HSEsol predicts that NbAgNi$_{4}$ (space group #216) has a bulk modulus B of 230 GPa.
r²SCAN gives Mo6AlGe (space group Pm-3) a bulk modulus B of 246 GPa.
In the lab, CdTiO3 (Pna21) shows a volume of 11.03 Å³/atom (diffraction). r²SCAN predicts that CdTiO$_{3}$ (space group #161) has a mean atomic volume of 11.3 A^3/atom.
PBEsol on HSE06 bands+SOC gives ordered Cs$_{0.5}$Li$_{0.5}$ZnP (space group #164) a mean mobility of electrons over crystal directions at 300 K of 14.19 cm²/Vs, a μ$_{e}$ in the basal plane at 300 K of 19.85 cm²/Vs, a μ$_{e}$,∥c (300 K) of 2.860 cm²/Vs, a p-type carrier mobility at 300 K (orientational average) of 43.62 cm²/Vs, a μ$_{h}$ (⊥ c, 300 K) of 63.13 cm²/Vs and a mobility of holes in the c direction at 300 K of 4.580 cm²/Vs.
DFT-LDA predicts that TiMoCu (space group #129) (remark: doubtful: it includes the strain energy of another functional's geometry) has a formation energy per atom of -0.15 eV atom⁻¹.
r²SCAN predicts that NbPt (space group #38) (+1% [001] uniaxial strain) (remark: without LO-TO splitting) has an ω$_{max}$(Γ) of 208 cm^-1.
WC predicts that ordered InP$_{0.75}$Sb$_{0.25}$ (space group #156) has a formation energy per atom of -0.12 eV atom⁻¹.
DFT-LDA predicts that CdHe2TiF6 (space group Fm-3m) has an ε(0) of 6.8.
r²SCAN predicts that ordered Ga$_{0.5}$Al$_{0.5}$N (space group #156) ((10$\bar{1}$0)-plane biaxial strain: -2.4%) has a c-axis lattice parameter of 4.974 Å, a density ρ of 4.904 g/cc, a mean distance to the closest neighbouring atom of 1.882 Å, a shortest bond length from Ga to its first coordination sphere of 1.914 Å, a longest Ga–X distance (X = first-shell neighbor) of 1.937 Å and a (10$\bar{1}$0) out-of-plane strain of 1.536 %.
r2SCAN0 predicts that Ba$_{2}$Bi$_{2}$O$_{2}$S$_{3}$ (space group #12) ((100)-plane biaxial strain: -2.25%) has a computed band gap of 3.19 eV.
In the lab, unstrained AlN (P63mc) shows a volume of 10.43 Å³/atom (diffraction). MACE-MPA-0 (machine-learned potential) predicts that 3C-AlN (-1% [111] uniaxial strain) has a mean atomic volume of 10.6 A^3/atom.
HSE gives HfTaTi$_{2}$N$_{4}$ (space group #139) (at the lattice parameters of HfZrTi$_{2}$N$_{4}$) a computed band gap of 0.00 eV.
PET-OMat-S (machine-learned potential) predicts that YInGa2N4 (space group I-4) (remark: without LO-TO splitting) has an ω$_{max}$(Γ) of 593 cm^-1.
r2SCAN+rVV10 predicts that Mg$_{4}$CoPt$_{3}$Sb$_{4}$ (space group #215) (remark: doubtful: it includes the strain energy of another functional's geometry) has a mixing enthalpy with respect to F$\bar{4}$3m MgCoSb and F$\bar{4}$3m MgPtSb of -11.74 meV atom⁻¹.
MACE-MPA-0+D3(BJ) (machine-learned potential) predicts that Ca$_{2}$SrCl$_{6}$ (space group #189) (remark: doubtful: the cell is unstable against strain in DFT) has a C$_{11}$ of 1.69 GPa, a C$_{12}$ of 108.9 GPa, a C$_{13}$ of 29.64 GPa, a C$_{33}$ of 53.07 GPa and a C$_{44}$ of 23.25 GPa.
BLYP gives NbVBr$_{6}$ (space group #139) a mean atomic volume of 36.9 A^3/atom.
HSE gives Zr2Al (space group I4/mcm) a formation energy per atom of -0.37 eV atom⁻¹.
MACE-MPA-0 (machine-learned potential) predicts that AlSc$_{3}$O$_{6}$ (space group #146) (remark: without LO-TO splitting) has an ω$_{max}$(Γ) of 642 cm^-1.
EV93 predicts that ZnTeO4 (space group P2/c) (remark: doubtful) has a directionally averaged hole effective mass (harmonic mean) of 1.753 m_e.
HSE gives BaPd$_{2}$Zn (space group #166) (remark: without LO-TO splitting) an ω$_{max}$(Γ) of 183 cm^-1.
GGA-PBEsol gives CuGaSeTe (space group I212121) (+0.8% biaxial strain in the (100) plane) a lowest optical phonon frequency at Γ (imaginary shown as negative) of 57.42 cm^-1.
As measured, NiWO4 (P2/c) has a highest zone-centre phonon of 892 cm⁻¹ (monoclinic wolframite, single crystal, 300 K, polarized Raman scattering). SevenNet-l3i5 (machine-learned potential) gives monoclinic NiWO$_{4}$ (remark: not the ground state; without LO-TO splitting) an ω$_{max}$(Γ) of 846 cm^-1.
r²SCAN gives Ta2ZrWC2 (space group P3m1) (remark: doubtful) a phonon-limited basal-plane resistivity at 300 K of 34.08 μΩ cm, a c-axis ρ$_{e}$-ph at 300 K of 57.21 μΩ cm, an electron-phonon mass enhancement parameter λ of 0.131 and an electronic mean free path at T = 300 K of 16.78 nm.
PET-OMat-S (machine-learned potential) gives GeC (space group #136) an E − E(R3m) of 88.36 meV atom⁻¹.
AM05 predicts that Ba$_{3}$SnS$_{4}$ (space group #25) has a G$_{VRH}$ of 22.21 GPa, a Young's modulus (Voigt–Reuss–Hill average) of 57.00 GPa, a polycrystalline Poisson's ratio ν (Hill average) of 0.283, a longitudinal wave speed c$_{L}$ in a polycrystal of 4.068 km s⁻¹ and a S-wave velocity of the polycrystalline material of 2.238 km s⁻¹.
HSE predicts that PbPtO4 (space group P2/m) (remark: doubtful: it includes the strain energy of another functional's geometry) has a formation energy per atom of -0.62 eV atom⁻¹.
r²SCAN predicts that ordered Sn$_{0.5}$Ge$_{0.5}$Se$_{2}$ (space group #5) (under uniaxial strain of -3% in the [100] direction, other dimensions fixed) has a lowest optical phonon frequency at Γ (imaginary shown as negative) of 50.63 cm^-1.
MGGAC gives InAl$_{5}$P$_{6}$ (space group #156) an effective mass of electrons of 0.37 m_e.
rev-vdW-DF2 predicts that V$_{4}$CN$_{3}$ (space group #35) (remark: doubtful: it includes the strain energy of another functional's geometry) has a formation energy per atom of -1.07 eV atom⁻¹.
HSE gives Ba$_{2}$Au$_{3}$Si (space group #25) (remark: without LO-TO splitting) an ω$_{max}$(Γ) of 313 cm^-1.
rVV10 predicts that AlS (space group #194) (at a pressure of 1.5 GPa) has a lowest optical phonon frequency at Γ (imaginary shown as negative) of 34.67 cm^-1.
HSE predicts that V$_{6}$CN$_{2}$ (space group #162) (at the lattice parameters of Ta$_{6}$CN$_{2}$) has a N(E) within ~0.2 eV of E$_{F}$ of 0.598 states/eV per atom.